Simulation summary

Within r²SCAN and r²SCAN+rVV10, ammonium metaarsenite (NH₄AsO₂) (space group #14) is found to have an electronic permittivity of 3.14, an ionic permittivity of 4.18, a refractive index of 1.77, a birefringence of 0.162, a reflectance below the gap of 0.078 and an electronic polarisability of 7.34 Å³ per formula unit.

BaAg2GeSe2S2 (space group C2) was studied in r²SCAN and r²SCAN+rVV10, where its electronic permittivity equals 6.55, its ionic permittivity equals 5.19, its refractive index equals 2.56, its birefringence equals 0.231, its reflectance below the gap equals 0.192 and its electronic polarisability equals 30.7 Å³ per formula unit.

InGaSeS (space group #164) was studied in DFT-HSE06, where its electronic permittivity equals 6.32, its refractive index equals 2.51, its birefringence equals 0.261, its reflectance below the gap equals 0.186 and its electronic polarisability equals 15.6 Å³ per formula unit.

NaTl3Cu4Te2O12 (space group C2/m) was studied in r²SCAN and HSE06, where its electronic permittivity equals 4.54, its refractive index equals 2.13, its birefringence equals 0.180, its reflectance below the gap equals 0.131, its electronic polarisability equals 39.9 Å³ per formula unit and its highest polar longitudinal frequency equals 712 cm-1.

Within DFT-r2SCAN, calcium metavanadate (CaV₂O₆) (space group #15) is found to have an electronic permittivity of 3.33, an ionic permittivity of 4.10, a refractive index of 1.82, a birefringence of 0.220, a reflectance below the gap of 0.085 and an electronic polarisability of 15.0 Å³ per formula unit.

In experiments on Al0.5Ga0.5N (alloy, P63mc), the electronic permittivity is 4.4 (film, in the basal plane, infrared ellipsometry). GaAlN₂ (space group #156) was studied in DFT-r2SCAN, where its electronic permittivity equals 4.76, its ionic permittivity equals 4.20, its refractive index equals 2.18, its birefringence equals 0.031, its reflectance below the gap equals 0.138 and its electronic polarisability equals 5.79 Å³ per formula unit.

Within PBEsol+U, CuRuF₆ (space group #2) is found to have an electronic permittivity of 3.25, an ionic permittivity of 3.09, a refractive index of 1.80, a birefringence of 0.157, a reflectance below the gap of 0.082 and an electronic polarisability of 10.3 Å³ per formula unit.

When SrSiO3 (monoclinic) is measured, the refractive index is 1.637 (at 589 nm, larger of two listed indices). Within DFT-HSE06, cubic perovskite strontium metasilicate is found to have an electronic permittivity of 3.60, a refractive index of 1.90, a birefringence of 0.000, a reflectance below the gap of 0.096 and an electronic polarisability of 5.42 Å³ per formula unit.

Within DFT-HSE06, Tb(OH)2Cl (space group P21/m) is found to have an electronic permittivity of 3.22, a refractive index of 1.79, a birefringence of 0.060, a reflectance below the gap of 0.081 and an electronic polarisability of 7.26 Å³ per formula unit.

Within r²SCAN+U and HSE06, Ba₆Y₂Fe₄O₁₅ (space group #13) is found to have an electronic permittivity of 3.88, an ionic permittivity of 14.6, a refractive index of 1.97, a birefringence of 0.038, a reflectance below the gap of 0.106 and an electronic polarisability of 52.0 Å³ per formula unit.